At the GFN1-xTB (tight binding) level, NbTi₅C₂N₂ [C2, monoclinic] ((001) biaxial strain, ε = +1%) shows an E(ε) − E(0) of 2.296 meV atom⁻¹ and an average in-plane stress (tensile positive) of 3.434 GPa. At the LDA level, 1T-hafnium disulphide (remark: without LO-TO splitting) shows a highest phonon wavenumber at q = 0 (without LO–TO splitting) of 334 cm-1. In the lab, it shows a highest zone-centre phonon of 336 cm⁻¹ (single crystal, Raman scattering). According to LDA, rock salt barium telluride has a shear modulus (VRH average) of 18.94 GPa, a VRH-averaged elastic modulus E of 48.10 GPa, an elastic constant C11 of 86.94 GPa, an elastic constant C12 of 8.84 GPa and an elastic constant C44 of 11.12 GPa. According to WC, Mg₂ZnO₃ [Immm, orthorhombic] (remark: doubtful: it includes the strain energy of another functional's geometry) has a formation enthalpy of -2.31 eV atom⁻¹.